DFT results

We ran r²SCAN on Y2Ge2O7 [C2/m, no. 12] and found that its volume is 14.1 Å³/atom. When Y2Ge2O7 (P41212) is measured, the volume is 13.02 Å³/atom (diffraction).
When NdCu4Ag [F-43m, no. 216] is calculated with r²SCAN, the volume is 15.4 Å³/atom.
When Nb2V2C3 [C2/m, no. 12] is calculated with r²SCAN, the volume is 11.4 Å³/atom.
When half-Heusler TiPtSn is calculated with r²SCANh, the volume is 19.6 Å³/atom. In experiments on TiPtSn (F-43m), the volume is 19.48 Å³/atom (diffraction).
When TbPdGa2 [Cmcm, no. 63] is calculated with r²SCAN, the volume is 18.4 Å³/atom.
When K3Mg2Cl7 [I4/mmm, no. 139] is calculated with r²SCAN+rVV10, the volume is 25.5 Å³/atom.
We ran r²SCAN on La4ThN5 [I4/m] (no spin) and found that its volume is 18.3 Å³/atom.
When Hf3Ni5 [Cmcm, no. 63] is calculated with r²SCAN, the volume is 14.4 Å³/atom.